Within DFT (PBE), RbTlTe$_2$ in P6$_3$/mmc is found to have a computed E$_g$ of 0.00 eV.
Within SevenNet-l3i5 (machine-learned potential), rutile SnO2 in P42/mnm (+1% biaxial strain in the (001) plane) is found to have a cell volume per atom of 12.8 Å³ per atom. Measurements on unstrained SnO2 (P42/mnm) find a volume of 11.92 Å³/atom (diffraction).
Tl$_2$TiF$_6$ in P$\bar{3}$m1 was studied in r2SCAN meta-GGA, where its density equals 6.570 g cm⁻³, its average nearest-neighbour interatomic distance equals 2.107 Å, its lattice constant a equals 5.917 Å, its lattice parameter c equals 4.756 Å and its ⟨d⟩ from the Tl site to its 12 NNs equals 3.006 Å. In the lab, it shows a = 5.961, c = 4.856 Å (powder X-ray diffraction).
Within EAM (force field), MoCo$_2$Al in Fm$\bar{3}$m (-1.5% uniaxial strain along [001]) is found to have an energy relative to the unstrained structure of 0.365 meV atom⁻¹ and a uniaxial stress (tension positive) of -0.607 GPa.
Within r2SCAN meta-GGA, K$_2$HF in P4/mmm (+3% biaxial strain in the (110) plane, other dimensions held) is found to have a hole effective mass (harmonic mean over directions) of 1.405 mₑ, an energy relative to the unstrained structure of 6.130 meV atom⁻¹ and a mean in-plane normal stress in the tension-positive convention of 1.487 GPa.
TaNb$_3$P$_4$ in C2 (-2% uniaxial strain along [100]) was studied in DFT (PBEsol), where its energy relative to the unstrained structure equals 7.980 meV atom⁻¹ and its uniaxial stress (tension positive) equals -8.331 GPa.
Mo3ReS7Te in Cm, #8 (+2.25% biaxial strain in (100), no Poisson relaxation) was studied in revTPSS, where its average DOS within approximately ±0.4 eV of the Fermi level equals 0.253 states/eV per atom.
TlTe in I4/mcm (+2% biaxial strain in the (100) plane) was studied in DFT (PBE), where its computed E$_g$ equals 0.00 eV.
Within DFT (PBEsol), MoWN$_2$ in P$\bar{6}$m2 (+1% biaxial strain in the (0001) plane) is found to have an average DOS within approximately ±0.2 eV of the Fermi level of 0.527 states/eV per atom, an energy relative to the unstrained structure of 4.197 meV atom⁻¹ and a mean in-plane normal stress in the tension-positive convention of 6.786 GPa.
In$_4$GaAl$_2$P$_7$ in R3m (+3% uniaxial strain along [11-20]) was studied in DFT (PBE), where its hole effective mass (harmonic mean over directions) equals 0.184 mₑ, its energy relative to the unstrained structure equals 6.148 meV atom⁻¹ and its uniaxial stress (tension positive) equals 2.728 GPa.
Hf$_3$Ni$_2$Si$_3$ in Cmcm (-0.8% biaxial strain in the (010) plane) was studied in r2SCAN meta-GGA, where its longest Ni bond length in the first coordination shell equals 2.384 Å and its perpendicular strain ε$_⊥$ along the (010) normal equals 0.848 %.
Within r2SCAN meta-GGA, Sn in Fm-3m (remark: doubtful: the k-mesh, or the interpolation on it, may be too coarse) is found to have an E − E(I4/mmm) of 23.69 meV atom⁻¹.
Within SevenNet-l3i5 (machine-learned potential), InScO$_3$ in C2/m (remark: without LO-TO splitting) is found to have a highest Γ-point phonon frequency of 628 cm-1.
RuNiAl$_2$ in P4/mmm (+2% biaxial strain in the (110) plane, other dimensions held) was studied in DFT (PBEsol), where its average nearest-neighbour interatomic distance equals 2.550 Å, its smallest first-neighbour distance of nickel equals 2.554 Å and its longest Ni bond length in the first coordination shell equals 3.001 Å.
Within SevenNet-l3i5 (machine-learned potential), LaLuAl2O6 in I-42m (+2% biaxial strain in the (001) plane, other dimensions held) is found to have an energy relative to the unstrained structure of 10.04 meV atom⁻¹ and a mean in-plane normal stress in the tension-positive convention of 7.274 GPa.
Within DFT (PBE), InGa2N3 in R3 (+2.4% biaxial strain in the (0001) plane, other dimensions held) is found to have a m$_e$* of 0.06 mₑ.